Computed values

Crystal & Symmetry & Case & Theory & Formation energy [eV per atom] & experiment \\
\hline
BaGaN & Cmcm, no. 63 & - & HSE06 hybrid DFT & -0.48 & - \\
Li$_3$LaP$_2$ & P$\bar{3}$m1, no. 164 & - & r2SCAN meta-GGA & -1.16 & - \\
Ta$_4$Ni$_2$C & Fd$\bar{3}$m, no. 227 & - & r2SCAN meta-GGA & -0.47 & - \\
ZnSiAsP & Cc & - & r2SCAN meta-GGA & -0.34 & - \\
Ag2GeSeS2 & Cmc21 & - & r²SCAN+rVV10 & -0.26 & - \\
Ra3Ga5 & P63/mmc & - & r2SCAN meta-GGA & -0.40 & - \\
Sb$_2$O$_2$(SeO$_3$) & Aem2, no. 39 & - & r²SCAN+rVV10 & -1.19 & - \\
ScCoC$_2$ & P4/nmm, no. 129 & - & r²SCAN+rVV10 & -0.37 & - \\
L12 TaRh$_3$ & - & - & r2SCAN meta-GGA & -0.65 & - \\
CsTi$_2$OSe$_2$ & P4/mmm, no. 123 & - & r2SCAN meta-GGA & -1.96 & - \\
kesterite CZGeSe & - & ISPIN = 1 & r²SCANh & -0.49 & - \\
Na$_2$ZnS$_2$ & Ibam, no. 72 & - & r2SCAN meta-GGA & -1.18 & - \\
TiNb$_2$B$_4$ & Immm, no. 71 & - & r2SCAN meta-GGA & -0.95 & - \\
Sm$_3$Si$_6$N$_{11}$ & P4bm, no. 100 & - & r2SCAN meta-GGA & -1.53 & - \\
SrH(OH) & P4/nmm, no. 129 & - & HSE06 hybrid DFT & -1.40 & - \\
L12 MgPt$_3$ & - & - & r2SCAN meta-GGA & -0.62 & formation enthalpy -178 kJ/mol (powder, 298 K, solution calorimetry in tin) \\
GaAl3As4 & P-43m & - & HSE06 hybrid DFT & -0.57 & - \\
Sc$_4$As$_2$O & I4/mmm, no. 139 & - & r2SCAN meta-GGA & -1.73 & - \\
CuRhTe$_4$ & P2/m, no. 10 & - & r2SCAN meta-GGA & -0.26 & - \\
Ba$_2$AgO$_2$Cl$_2$ & I4/mmm, no. 139 & - & r²SCAN+rVV10 & -2.31 & - \\
Sr$_3$Ga$_2$ & C2/m, no. 12 & - & r²SCAN+rVV10 & -0.37 & - \\
K$_2$Pt$_3$Te$_4$ & Fmmm, no. 69 & - & r²SCAN+rVV10 & -0.63 & - \\
AgGa$_2$ & P4/mmm, no. 123 & - & r²SCAN+rVV10 & 0.04 & - \\
Ba3Bi2Se6 & C2/m & - & r2SCAN meta-GGA & -1.48 & - \\
La4Ru2Cl & R-3m & - & r²SCAN+rVV10 & -0.76 & - \\
Sr$_{16}$Ge$_7$WO$_{32}$ & P1, no. 1 & - & r²SCANh & -2.73 & - \\
La$_2$Ni$_4$Ge$_3$As & P4mm, no. 99 & - & r2SCAN meta-GGA & -0.76 & - \\
MgCoO$_3$ & Cmcm, no. 63 & - & r2SCAN meta-GGA & -1.78 & - \\
ordered Hf$_{0.5}$Zr$_{1.5}$N & P$\bar{3}$m1, no. 164 & - & r²SCAN+rVV10 & -1.40 & - \\
Cd$_2$InBi$_5$ & Cm, no. 8 & - & r²SCAN+rVV10 & 0.10 & - \\
Ir$_2$Ge$_3$ & R$\bar{3}$c, no. 167 & - & r2SCAN meta-GGA & -0.24 & - \\
La$_2$MgCo$_2$ & Cmmm, no. 65 & - & GGA-PBEsol & -0.05 & - \\